tetragonal HfZrO4 [No. 115] / r²SCANh / theoretical smallest direct gap: 5.752 eV
monoclinic As2Sb2SeTe5 [No. 6] / HSE06@PBE (remark: doubtful: the k-points may have missed a band edge, or a crossing of bands) / theoretical band gap: 0.37 eV
CdCuW2O8 [P2] / PBE / mean distance from the Cu site to its 4 nearest neighbours: 2.060 Å
hexagonal SnMoS4 [No. 187] / LDA (remark: doubtful: it includes the strain energy of another functional's geometry) / formation energy: -0.54 eV/atom
ScInGa2O6 [R3], -1.5% biaxial strain in the (0001) plane / PBEsol / strain normal to the (0001) plane: 1.354 %
hexagonal MoWS4 [No. 187], +1.2% strain applied along the [11-20] axis / GFN1-xTB (tight binding) / volume: 17.4 Å³/atom
orthorhombic SnTiPbSrO6 [No. 25] / r2SCAN / theoretical smallest direct gap: 3.362 eV
trigonal MoWS2Te2 [No. 156], -1.6% strain applied along the [1-100] axis / HSE06@PBE / theoretical band gap: 0.66 eV
zinc blende GaAs [No. 216], uniaxial strain ∥ [001]: -3%, transverse dimensions constant / PBE / mean distance to the nearest neighbour: 2.473 Å / shortest distance from Ga to its first shell of neighbours: 2.473 Å / longest distance from Ga to its first shell of neighbours: 2.473 Å
orthorhombic Ni2Ir3Ge2Si3 [No. 65], same cell size and shape as Co3Ni2Ge2Si3 / LDA / density of states within about 0.2 eV of the Fermi level: 0.383 states/eV per atom
monoclinic MnCdSSe [No. 8], ε_biax = -1.5% in the (001) plane / PBE / largest spin moment on one atom: 4.196 μB
rhombohedral GaCuSTe [No. 160], -1% strain applied along the [0001] axis / PBEsol (remark: without LO-TO splitting) / highest zone-center phonon frequency: 384 cm-1
orthorhombic Zr2CaPbO6 [No. 65] / r²SCAN+rVV10 / bulk modulus: 166 GPa
monoclinic Zn2GeSiN4 [No. 7] / PBEsol / theoretical band gap: 2.68 eV
hexagonal SnMo3S8 [No. 187], +1% equibiaxial strain in (0001), other strain components zero / rev-vdW-DF2 / density of states within about 0.4 eV of the Fermi level: 0.085 states/eV per atom / energy relative to the unstrained cell: 2.494 meV/atom / mean in-plane stress, positive in tension: 2.385 GPa
rhombohedral GaIn6As7 [No. 160] / SevenNet-0 (machine-learned potential) (remark: without LO-TO splitting) / highest zone-center phonon frequency: 210 cm-1
TaReSe3Te [P3m1] / rVV10 / net magnetic moment: 0.05 μB/atom
orthorhombic CuPdCoFe [No. 47], ε_biax = -3% in the (001) plane / PET-OMat-S (machine-learned potential) / energy relative to the unstrained cell: 21.57 meV/atom / mean in-plane stress, positive in tension: -9.895 GPa
monoclinic VKCsF5 [No. 12] / PBE+U / net magnetic moment: 0.00 μB/atom
cubic SrF2 / PBE / volume: 17.1 Å³/atom; vs expt.: volume 15.54 Å³/atom (diffraction)
orthorhombic RuPbS4 [No. 65] / PBE / density: 5.323 g/cm³ / mean distance to the nearest neighbour: 2.416 Å / lattice constant a: 8.369 Å / lattice constant b: 8.383 Å / lattice constant c: 3.882 Å / mean distance from the S site to its first shell of neighbours: 2.576 Å
monoclinic SnGe3Se2Te2 [No. 6] / rVV10 (remark: without LO-TO splitting) / highest zone-center phonon frequency: 189 cm-1
orthorhombic AuK3H4O4 [No. 44] / PBE (remark: doubtful: it includes the strain energy of another functional's geometry) / formation energy: -0.99 eV/atom
As4Se3S3, atomically thin sheet / HSE06@PBE (remark: doubtful) / electron affinity: 3.38 eV